Calculated properties

compound	space group	system	experiment	theory	result
Sr2ZrPt3Sb4	P-4m2	+1.2% biaxial strain in the (001) plane	-	r2SCAN meta-GGA	density of states within about 0.2 eV of the Fermi level 0.415 states/eV per atom; energy relative to the unstrained cell 2.030 meV/atom; mean in-plane stress, positive in tension 1.123 GPa
chalcopyrite AgGaSe2	-	shear strain of +0.75% between the [110] and [001] directions	unstrained AgGaSe2 (I-42d): band gap 1.7 eV (optical absorption edge)	Hartree-Fock	theoretical band gap 7.84 eV
4H-GaSe	-	-	GaSe (P63mc): band gap 2.3 eV (film, 3 layers, 77 K, scanning tunnelling spectroscopy)	M11-L	theoretical smallest direct gap 1.645 eV
Cd5 Sc4 Ti1	P4/mmm, #123	(110)-plane biaxial strain: -0.5%	-	HSE06 hybrid DFT	magnetic moment 0.14 μB per atom